Computed values

Pb4ZnS3Se2 (No. 107) was studied in TASK, where its reciprocal of the direction-averaged inverse hole effective mass equals 0.672 m_0.

GaB3N4 (P-43m) was studied in r2SCAN, where its reciprocal of the direction-averaged inverse hole effective mass equals 0.640 m_0, its Γ-point frequency of the computational cell's topmost phonon branch equals 1039 1/cm and its mixing enthalpy with respect to F-43m GaN and F-43m BN equals 345.4 meV/atom.

Within PBEsol, KZnAuSe2 (Cmme) is found to have a reciprocal of the direction-averaged inverse hole effective mass of 0.291 m_0 and a Γ-point frequency of the computational cell's topmost phonon branch of 227.8 1/cm.

Within r²SCAN+D3(BJ), Fr2KBiH2F4 (No. 139) is found to have a reciprocal of the direction-averaged inverse hole effective mass of 0.956 m_0.

Within PBEsol+D3(BJ), AgLi4NBr2 (R-3m) is found to have a reciprocal of the direction-averaged inverse hole effective mass of 0.906 m_0.

Mg2ZnCd3Se2Te4 (No. 5) was studied in MVS, where its reciprocal of the direction-averaged inverse hole effective mass equals 0.421 m_0.

Within r2SCAN, Ba2AgP (No. 166) is found to have a reciprocal of the direction-averaged inverse hole effective mass of 1.105 m_0.

Ba2MgS2I2 (No. 139) was studied in GLLB-SC, where its reciprocal of the direction-averaged inverse hole effective mass equals 0.950 m_0.

half-Heusler NbIrGe (No. 216) was studied in v2-sregTM (remark: doubtful), where its reciprocal of the direction-averaged inverse hole effective mass equals 0.680 m_0.

Within r2SCAN, K3CdH5 (No. 140) is found to have a reciprocal of the direction-averaged inverse hole effective mass of 2.453 m_0.

Within AM05, AlScO3 (No. 11) (remark: doubtful) is found to have a reciprocal of the direction-averaged inverse hole effective mass of 0.912 m_0.

Within PBEsol, Sc6YGaO12 (No. 148) (remark: doubtful) is found to have a reciprocal of the direction-averaged inverse hole effective mass of 2.767 m_0.

Within r2SCAN, Cd2GeSiAs2P2 (C2) is found to have a reciprocal of the direction-averaged inverse hole effective mass of 0.197 m_0, a Γ-point frequency of the computational cell's topmost phonon branch of 449.4 1/cm and a mixing enthalpy with respect to I-4 Cd2GeSiP4 and I-4 Cd2GeSiAs4 of 6.017 meV/atom.

CaZrO3 (No. 148) was studied in vdW-DF3-opt1 (remark: doubtful), where its reciprocal of the direction-averaged inverse hole effective mass equals 2.490 m_0.

Lu2WO6 (No. 121) was studied in r2SCAN (remark: doubtful), where its reciprocal of the direction-averaged inverse hole effective mass equals 2.051 m_0.

Within HISS, Ca3La3AsP2S3 (No. 8) is found to have a reciprocal of the direction-averaged inverse hole effective mass of 0.682 m_0, a Voigt–Reuss–Hill shear modulus of 41.41 GPa, an E_VRH of 102.0 GPa, a Γ-point frequency of the computational cell's topmost phonon branch of 273.3 1/cm, a mixing enthalpy with respect to R3m CaLaAsS and R3m CaLaPS of 1.028 meV/atom and a Poisson's ratio νH in the Hill approximation of 0.232.

Within PBEsol, Ba2AlSbO6 (No. 225) (remark: doubtful) is found to have a reciprocal of the direction-averaged inverse hole effective mass of 0.932 m_0.

Within r2SCAN, Sc2S2Te (No. 71) is found to have a reciprocal of the direction-averaged inverse hole effective mass of 0.292 m_0.

Within PBEsol, RbLi2H3 (Immm) is found to have a reciprocal of the direction-averaged inverse hole effective mass of 0.443 m_0, a Voigt–Reuss–Hill shear modulus of 17.88 GPa, an E_VRH of 43.19 GPa and a Poisson's ratio νH in the Hill approximation of 0.208.

CsCoO2 (No. 129) was studied in r²SCAN+rVV10 (remark: not the ground state; doubtful: it relaxed to a cell whose proportions differ from the given one's by over 8%), where its reciprocal of the direction-averaged inverse hole effective mass equals 1.663 m_0 and its maximum site-projected spin moment equals 2.793 μB. Experiment gives CsCoO2 (Cmce) an ordered moment of 2.628 μB (for Co, 300 K, neutron powder diffraction).

Within PBEsol, MgAg2GeSe4 (No. 82) is found to have a reciprocal of the direction-averaged inverse hole effective mass of 0.185 m_0, a Voigt–Reuss–Hill shear modulus of 14.52 GPa, an E_VRH of 40.01 GPa, a single-crystal elastic constant C11 of 66.68 GPa and a single-crystal elastic constant C12 of 48.86 GPa.

ordered AlP0.8Sb0.2 (No. 8) was studied in r²SCAN+D3(BJ), where its reciprocal of the direction-averaged inverse hole effective mass equals 0.350 m_0.

Cs2Pb2Br3Cl3 (No. 8) was studied in PBEsol, where its reciprocal of the direction-averaged inverse hole effective mass equals 0.707 m_0, its Voigt–Reuss–Hill shear modulus equals 6.91 GPa, its E_VRH equals 18.34 GPa, its Γ-point frequency of the computational cell's topmost phonon branch equals 188.8 1/cm, its mixing enthalpy with respect to Cmcm CsPbBr3 and Cmcm CsPbCl3 equals 2.943 meV/atom and its Poisson's ratio νH in the Hill approximation equals 0.327.

CaAg2SiSe2S2 (No. 5) was studied in HISS, where its reciprocal of the direction-averaged inverse hole effective mass equals 0.363 m_0, its Voigt–Reuss–Hill shear modulus equals 11.95 GPa, its E_VRH equals 32.49 GPa, its Γ-point frequency of the computational cell's topmost phonon branch equals 535.7 1/cm, its mixing enthalpy with respect to I222 CaAg2SiSe4 and I222 CaAg2SiS4 equals 4.890 meV/atom and its Poisson's ratio νH in the Hill approximation equals 0.359.

Y4N2BrCl5 (No. 8) was studied in r²SCAN+D3(BJ)-ATM, where its reciprocal of the direction-averaged inverse hole effective mass equals 2.470 m_0 and its mixing enthalpy with respect to C2/m Y2NCl3 and C2/m Y2NBr3 equals -3.325 meV/atom.

ordered Mg0.25Zn0.75Se (No. 6) was studied in PBEsol+U, where its reciprocal of the direction-averaged inverse hole effective mass equals 0.364 m_0.

Ba2InAlO5 (No. 74) was studied in AM05 (remark: doubtful), where its reciprocal of the direction-averaged inverse hole effective mass equals 0.694 m_0.

Within MVS, Mg2Cd2SeTe3 (No. 42) is found to have a reciprocal of the direction-averaged inverse hole effective mass of 0.449 m_0.

Within r2SCAN, MgZnGe2As4 (No. 82) is found to have a reciprocal of the direction-averaged inverse hole effective mass of 0.137 m_0, a Γ-point frequency of the computational cell's topmost phonon branch of 311.0 1/cm and a mixing enthalpy with respect to I-42d MgGeAs2 and I-42d ZnGeAs2 of 11.90 meV/atom.

Within PBEsol, SbGa3Se4Te2 (Cm) (remark: doubtful) is found to have a reciprocal of the direction-averaged inverse hole effective mass of 0.572 m_0.

CsLiZnTe2 (No. 119) was studied in WC, where its reciprocal of the direction-averaged inverse hole effective mass equals 0.415 m_0.

Al6NP5 (Pmm2) was studied in r²SCAN+D3(BJ)-ATM, where its reciprocal of the direction-averaged inverse hole effective mass equals 0.422 m_0.